Computed values

Calculations on hcp Ru in P63/mmc (-1.6% biaxial strain in the (0001) plane) with GFN1-xTB (tight binding) yield a mean atomic volume of 13.7 Å³ per atom. In the lab, unstrained Ru (P63/mmc) shows a volume of 13.57 Å³/atom (diffraction).
Calculations on K2NiF4-type Sr2MoO4 with MACE-MPA-0 (machine-learned potential) yield a mean atomic volume of 14.8 Å³ per atom.